| Compound | Symmetry | Case | measured | Functional | Remark | Result |
|---|---|---|---|---|---|---|
| HfSiC2 | P6_3mc, No. 186 | at 10 gigapascals | - | HSE06@PBE | - | computed bandgap 1.68 eV |
| La2Cl3Br3 | Pm, No. 6 | - | - | HSE06 hybrid DFT | - | computed bandgap 5.04 eV |
| Al5InWO12 | P1, No. 1 | biaxially strained by -0.5% in the (001) plane | - | PET-OMat-S (machine-learned potential) | - | V/N 9.9 Å³ per atom |
| MgCuZnO3 | P3m1, No. 156 | - | - | MACE-MPA-0 (machine-learned potential) | - | V/N 12.2 Å³ per atom |
| HfN (hafnium nitride) | P6_3/mmc, No. 194 | biaxially strained by -1% in the (0001) plane | - | DFT-LDA | - | density of states N(E) averaged over approximately EF ± 0.2 eV 0.269 states/eV per atom |
| Si6Ge5Sn | P3m1, No. 156 | - | - | MACE-MPA-0 (machine-learned potential) | - | bulk elastic modulus 75 GPa |
| GeSi15 | P3m1, No. 156 | - | - | GFN1-xTB (tight binding) | - | computed min. direct gap 0.801 eV |
| Ti5S8 | C2/m, No. 12 | +2.4% (001) biaxial strain, out-of-plane dimension fixed | - | r2SCAN meta-GGA | - | mean NN distance 2.430 Å; shortest S–neighbor distance in the first coordination shell 2.390 Å; longest S–neighbour distance in the first coordination sphere 2.540 Å |
| MgSiPAs | R3m | +1.5% biaxial strain in the (0001) plane | - | GGA-PBEsol | - | V/N 22.7 Å³ per atom |
| WTiS2Se2 | P3m1 | at 3 GPa | - | rev-vdW-DF2 | - | a 3.307 Å; unit cell dimension c 11.76 Å; density 6.765 g/cc; mean NN distance 2.449 Å; shortest Se–neighbor distance in the first coordination shell 2.531 Å; longest Se–neighbour distance in the first coordination sphere 2.564 Å |
| CoAlNi | P3m1, No. 156 | - | - | vdW-DF-cx | - | magnetic moment per atom 0.00 μB per atom |
| Ta2NbC3 | Immm, No. 71 | - | - | PET-OMAD-S (machine-learned potential) | - | bulk elastic modulus 297 GPa |
| GaAl2P3 | P3m1, No. 156 | - | - | GFN1-xTB (tight binding) | - | V/N 21.8 Å³ per atom |
| SnCSi2O8 | C2 | at 4 GPa | - | GGA-PBE | - | electron effective mass 0.61 m0 |
| HfTiSi2 | Pmc21 | +1.5% biaxial strain in the (001) plane, other dimensions held | - | GGA-PBE | doubtful | strain-induced change in total energy 7.483 meV per atom |
| Ca2BiNbO6 | Pmm2, No. 25 | - | - | HSE06@PBE | - | computed min. direct gap 3.168 eV |
| Li2TaNbO6 | R-3, No. 148 | - | - | CHGNet 0.3.0 (machine-learned potential) | - | stiffness matrix element C44 91.15 GPa; VRH Poisson's ratio 0.246; longitudinal acoustic velocity (polycrystalline average) 6.307 km s⁻¹; transverse sound velocity vt of the polycrystalline aggregate 3.660 km s⁻¹; Debye temperature (elastic) 542.3 K |
| CsO | F-43m | at 1 GPa | CsO (Immm) at ambient pressure: volume = 26.11 Å³/atom (diffraction) | AM05 | - | V/N 32.1 Å³ per atom |
| Al2SbF | P-6m2, No. 187 | - | - | rev-vdW-DF2 | - | density 4.087 g/cc; mean NN distance 2.545 Å; a 3.063 Å; unit cell dimension c 19.47 Å; avg. 1NN shell distance (Al site) 2.635 Å |
| Sc4InBN6 | P3m1, No. 156 | - | - | r2SCAN meta-GGA | - | V/N 13.4 Å³ per atom |
| BN (boron nitride) | P6_3/mmc, No. 194 | +1% (0001) biaxial strain, out-of-plane dimension fixed | - | vdW-DF-C09 | doubtful | harmonic mean of the directional hole effective masses 1.114 m0 |
| MgZrO3 (magnesium zirconate) | Cm, No. 8 | biaxially strained by -3.6% in the (001) plane | - | rigid-ion Morse (force field) | - | strain-induced change in total energy 28.02 meV per atom; average in-plane stress (tensile positive) -10.56 GPa |
| SrCeO3 (strontium cerate) | P3m1, No. 156 | biaxially strained by -3% in the (0001) plane | - | GGA-PBE | - | lowest Γ-point phonon frequency excluding acoustic modes (imaginary reported as negative) 107.5 cm^-1; average high-frequency dielectric constant 5.606; isotropically averaged refractive index n(λ → ∞) 2.368; birefringence (ne − no) -0.202 |
| HfSi3O8 | R3m, No. 160 | - | - | SevenNet-0 (machine-learned potential) | - | heat of formation -2.93 eV atom⁻¹ |